Simulation summary

According to optB86b-vdW, MoO2Br2 (Fmm2) has a crystallographic density D_x of 4.24 g/cm3.

According to r2SCAN, InGa3Se6 (P1) has a formation energy per atom of -0.70 eV atom⁻¹.

At the r²SCAN+rVV10 level, Be2ZrN2 (P63/mmc) shows a cell volume per atom of 8.6 Å^3/atom.

According to r2SCAN, HfH (P-3m1) has a formation energy per atom of -0.34 eV atom⁻¹.

At the the Wannier-Mott model (on r²SCAN's masses and permittivity) level, Hg2I2ClF (Cm) shows an exciton Bohr radius (Wannier-Mott model) of 5.7 Å and an exciton binding energy in the hydrogenic Wannier model of 0.304 eV.

According to r²SCAN+rVV10, AgCrS2 (R3m) has an effective mass of electrons of 0.72 mₑ.

At the r²SCAN+rVV10 level, NdCo2Ru2B4 (P-4) shows a plasma frequency along the direction where it is highest of 2.66 eV and a ratio of the highest to the intermediate plasma energy ħω_p of 2.3.

At the HSE06 level, TlPbBiF6 (P3m1) shows a computed E_gap of 4.63 eV.

According to r2SCAN, ZrMnAs (F-43m) has a crystallographic density D_x of 6.71 g/cm3, an energy relative to the most stable decomposition products of 554 meV atom⁻¹, an E_coh per atom of 4.26 eV atom⁻¹ and an electronic density of states at the Fermi level N(E_F) of 0.86 per eV per atom.

At the r2SCAN level, ScRh3H5 (P-42m) shows a crystallographic density D_x of 7.76 g/cm3, an energy relative to the most stable decomposition products of 90 meV atom⁻¹, an E_coh per atom of 3.88 eV atom⁻¹ and an electronic density of states at the Fermi level N(E_F) of 0.46 per eV per atom.

According to r²SCAN+rVV10, CsSi4(SeH)3Se7 (P1) has a crystallographic density D_x of 3.39 g/cm3 and an E_coh per atom of 3.50 eV atom⁻¹.

In the lab, CaC2 (C11, I4/mmm) shows a formation enthalpy of -59.8 kJ/mol (298 K). According to PBE, CaC2 (Immm) has a formation energy per atom of 0.21 eV atom⁻¹.

At the r2SCAN level, TiCo2Ir (P4/mmm) shows a formation energy per atom of -0.40 eV atom⁻¹.

At the r²SCAN+rVV10 level, SbPSO7 (P1) shows a ¹²¹Sb quadrupole coupling constant of 10.92 mm/s.

According to r2SCAN, NaCo2As2 (I4/mmm) has a r2SCAN resistivity of a square wire of width 8 nm at 300 K of 45.7 μΩ·cm.

At the r²SCAN+rVV10 level, YP8I3 (P-1) shows a cell volume per atom of 28.9 Å^3/atom.

Measurements on SiO2 (Cmc21) find a volume of 16.90 Å³/atom (150 K, diffraction). According to r²SCAN+rVV10, SiO2 (Cmc21) has a cell volume per atom of 16.7 Å^3/atom.

At the r²SCAN+rVV10 level, ZnAl3ZrN5 (R3m) shows an energy relative to the most stable decomposition products of 39 meV atom⁻¹.

According to isotropic Eliashberg theory in PBEsol, ZrHS (P-6m2) has a superconducting transition temperature from isotropic Eliashberg theory of 32.1 K.

According to r2SCAN, V5Te4 (C2/m) (wavelength: 633, thickness: 10) has a mean interband contribution to Im ε between 800 and 2500 nm of 8.7.

At the r2SCAN level, Cu3Te2 (P4mm) shows a minimum plasma frequency over polarization directions of 2.86 eV, a solar absorptance of a flat surface of 55 %, a daylight transmittance at a film thickness of 200 nm of 3 %, a reflectance R at λ = 633 nm of 22 %, a −ε_1/ε_2 at 633 nm of 0.00 and a reflectance difference between polarizations at 633 nm of 14 points.

At the r2SCAN level, SrHf3Sn5 (P6/mmm) shows a maximum phonon frequency ω_max at the Gamma point (no NAC) of 211 1/cm, a lowest optical phonon frequency of 44 1/cm and a frequency of Sr vibrating in phase with its periodic images of 63 1/cm.

Experiment gives MnO2 (pyrolusite, P42/mnm) a density of 5.026 g/cm³ (given as specific gravity). Experiment gives MnO2 (β, P42/mnm) a band gap of 0.26 eV. According to HSE06, γ-MnO2 (C2/m) has a computed direct gap E_g^dir of 2.63 eV and a crystallographic density D_x of 5.03 g/cm3.

At the r²SCAN+rVV10 level, Cs2AgLaCl6 (Fm-3m) shows a total magnetic moment per atom of 0.00 μB per atom.

According to DD-r²SCANH with spin-orbit coupling, RbCuO (Cmcm) has a computed E_gap of 3.21 eV.

At the r²SCAN+rVV10 level, RbGeI3 (P212121) shows a formation energy per atom of -0.89 eV atom⁻¹.

At the r2SCAN level, Ti2InN MAX phase shows a cell volume per atom of 14.3 Å^3/atom.

According to a learned potential, on a structure that the potential relaxed and DFT didn't, BaAu2H2 (P6/mmm) has a volume of the MLFF-optimized structure without DFT optimization of 16.12 Å^3/atom, a formation energy from a machine-learning potential on its own relaxed structure without DFT relaxation of -0.317 eV atom⁻¹ and a MLIP energy above competing phases (MLIP-relaxed structure, no DFT relaxation) of 99 meV atom⁻¹.

According to r2SCAN, Nd4Ti3O12 (R-3) has a static dielectric constant of 55.6.

At the the Bethe-Salpeter equation (on r²SCAN's bands) level, cotunnite-type SnCl2 (Pnma) shows a S_1 exciton binding energy (BSE) of 0.294 eV, an energy of the first bright exciton relative to the lowest singlet exciton of 0.000 meV, a total oscillator strength f_tot of the first bright exciton of 0.30 per nm³, a polarization-maximized oscillator strength of the lowest bright excitonic transition of 0.9 per nm³ and an E(S_1) − E(T_1) of 203.2 meV.

At the r2SCAN level, NiRhZn2 (Fm-3m) shows a cell volume per atom of 12.5 Å^3/atom.

At the RPBE level, Li2PbSn2 (Cmmm) (compare: mixture) shows a V_RPBE of 24.19 Å^3/atom and a RPBE formation energy of -0.184 eV atom⁻¹.